AlB2-type YB2 (P6/mmm)
functional: B3LYP
volume: 12.3 Å³ per atom
measured: volume 11.98 Å³/atom (diffraction)

TlInP2Se6 (P-1)
functional: PBEsol
volume: 26.2 Å³ per atom
measured: volume 26.06 Å³/atom (175 K, diffraction)

rubidium hexafluorozirconate (Rb2ZrF6) (P-3m1)
functional: r2SCAN+rVV10
volume: 16.6 Å³ per atom
measured: volume 17.60 Å³/atom (diffraction)

pyrite FeS2 (Pa-3)
functional: revPBE+D3
volume: 12.6 Å³ per atom
measured: volume 13.25 Å³/atom (diffraction)

willemite-type zinc orthogermanate
functional: PBEsol
volume: 13.3 Å³ per atom
measured: volume 13.41 Å³/atom (diffraction)

cubic zinc monoselenide
functional: PBE
volume: 23.6 Å³ per atom
measured: volume 22.55 Å³/atom (diffraction)

Mn15Si26 (I-42d)
functional: B3LYP
volume: 12.7 Å³ per atom
measured: volume 12.18 Å³/atom (diffraction)

AgAuTe4 (P2/c)
functional: revPBE
volume: 31.2 Å³ per atom
measured: volume 27.76 Å³/atom (diffraction)

Re3B (Cmcm)
functional: vdW-DF2
volume: 13.3 Å³ per atom
measured: volume 12.21 Å³/atom (diffraction)

BaSn5 (P6/mmm)
functional: HSE06+D3
volume: 27.7 Å³ per atom

indium monoiodide (InI) (Cmcm)
functional: PBE
volume: 39.2 Å³ per atom
measured: volume 37.35 Å³/atom (diffraction)

B3 aluminum monophosphide
functional: PBEsol
volume: 20.5 Å³ per atom

Cs2AgF4 (Cmce)
functional: vdW-DF2
volume: 22.9 Å³ per atom
measured: Cs2AgF4 (I4/mmm): volume 21.27 Å³/atom (diffraction)

osmium digermanide (OsGe2) (C2/m)
functional: PET-OMat (a learned potential that was trained on PBE), at its own relaxed structure and not DFT's
volume: 16.0 Å³ per atom

PrNi (Cmcm)
functional: PBEsol
volume: 21.4 Å³ per atom
measured: volume 22.06 Å³/atom (diffraction)

yttrium tritelluride (YTe3) (Cmcm)
functional: rVV10
volume: 31.4 Å³ per atom

SrMgF4 (P21)
functional: r2SCANh
volume: 13.1 Å³ per atom
measured: volume 13.20 Å³/atom (150 K, diffraction)

CrB-type niobium monoboride
functional: LDA
volume: 11.0 Å³ per atom
measured: volume 11.39 Å³/atom (diffraction)

B2 titanium nickelide
functional: r2SCAN+D3
volume: 13.1 Å³ per atom
measured: TiNi (P21/m): volume 13.64 Å³/atom (diffraction)

sursassite (Mn2Al3Si3O11(OH)3)
functional: r2SCAN+U, at 300 K with vibrations
volume: 9.2 Å³ per atom
measured: volume 9.33 Å³/atom (diffraction)

IrSn2 (Fm-3m)
functional: vdW-DF-cx
volume: 21.4 Å³ per atom
measured: volume 21.22 Å³/atom (diffraction)

cubic perovskite potassium trifluoromanganate (Pm-3m)
functional: r2SCAN0
volume: 14.4 Å³ per atom
measured: volume 14.70 Å³/atom (298 K, diffraction)

La4FeSb2Se10 (Pbcm)
functional: r2SCAN+D3
remark: D3 may have made this false
volume: 25.2 Å³ per atom
measured: volume 25.19 Å³/atom (293 K, diffraction)

CsCl-type YIr
functional: r2SCANh
volume: 19.9 Å³ per atom
measured: volume 19.65 Å³/atom (diffraction)

LaFe4Sb12 (Im-3)
functional: MS2
volume: 22.2 Å³ per atom

BaSn2S5 (Pccn)
functional: r2SCAN+rVV10
volume: 25.3 Å³ per atom
measured: volume 25.21 Å³/atom (293 K, diffraction)

MnPSe3 (R-3)
functional: BEEF-vdW
volume: 26.0 Å³ per atom

RbCuZrSe3 (Cmcm)
functional: HSEsol
volume: 24.7 Å³ per atom

CoGa3 (P4_2/mnm)
functional: PET-OMat (a learned potential that was trained on PBE), at its own relaxed structure and not DFT's
volume: 16.0 Å³ per atom
measured: volume 15.64 Å³/atom (diffraction)

A15 Nb3Ir
functional: BLYP
volume: 17.9 Å³ per atom
measured: volume 16.89 Å³/atom (diffraction)

SrHI3O9 (P2_1/c)
functional: revPBE
remark: it relaxed far from the starting structure
volume: 17.6 Å³ per atom

rubidium cobalt trifluoride (RbCoF3) (Pm-3m)
functional: MS2
volume: 14.0 Å³ per atom